Computed values

Experimentally, GaSe (P63/mmc) has a volume of 24.13 Å³/atom (diffraction). We ran PET-OMat-S+D3(BJ) (machine-learned potential) on γ-gallium(II) selenide (#160) and found that its atomic volume is 24 Å³ per atom.
In experiments on Cu (Fm-3m), the volume is 11.81 Å³/atom (diffraction). We ran PBE+D3(BJ) on fcc copper and found that its atomic volume is 11 Å³ per atom.
We ran r²SCAN on RuPt3Ti4Si8 (#6) and found that its atomic volume is 15 Å³ per atom.
We ran GGA-PBEsol on Al2Ga2PAs3 (Cm) and found that its atomic volume is 22 Å³ per atom.